Calculated properties

K2NiF4-type Cs2CdCl4 (I4/mmm); DD-r2SCANH with spin-orbit coupling; computed band gap 6.52 eV; vs experimental value: Cs2CdCl4 (Ruddlesden-Popper n=1, I4/mmm): optical gap 4.91 eV (nanostructure, 11 nm, diffuse reflectance UV-vis)
Tl2PtF6 (P-3m1); r2SCAN; computed band gap 2.79 eV
beta-trilithium phosphate; HSE06; computed band gap 8.01 eV; vs experimental value: Li3PO4 (Pnma): optical gap 8.16 eV (single crystal, 293 K, optical absorption edge at K = 100 cm-1)
CaLuO(BO3) (Pnma); HSE06; computed band gap 6.14 eV
CaSbO2I (P21/m); DD-r2SCANH with spin-orbit coupling; computed band gap 4.07 eV
SrAl2Se4 (Cccm); DD-RSH-CAM with spin-orbit coupling; computed band gap 4.71 eV
BaSc2Sb (Cmcm); r2SCAN+rVV10; computed band gap 0.00 eV
Li2SeO3 (C2/m); HSE06; computed band gap 5.38 eV
NiInSbO6 (P312); HSE06; computed band gap 2.78 eV
K4Na5Lu9O18 (P31m); r2SCAN; computed band gap 4.33 eV
delta′-LiAl3 (Pm-3m); r2SCAN+rVV10; computed band gap 0.00 eV
BeScAlO4 (Pnma); GW (G0W0@r2SCAN); computed band gap 8.17 eV
BaHfCo4P4 (P4/mmm); r2SCAN; computed band gap 0.00 eV
Mg2ThN2 (P-3m1); HSE06; computed band gap 0.00 eV
MgAl6SiC4O4 (P3m1); r2SCAN; computed band gap 2.21 eV
TlBiCl6 (C2/m), start: r²SCAN; GW (G0W0@r2SCAN); computed band gap 3.08 eV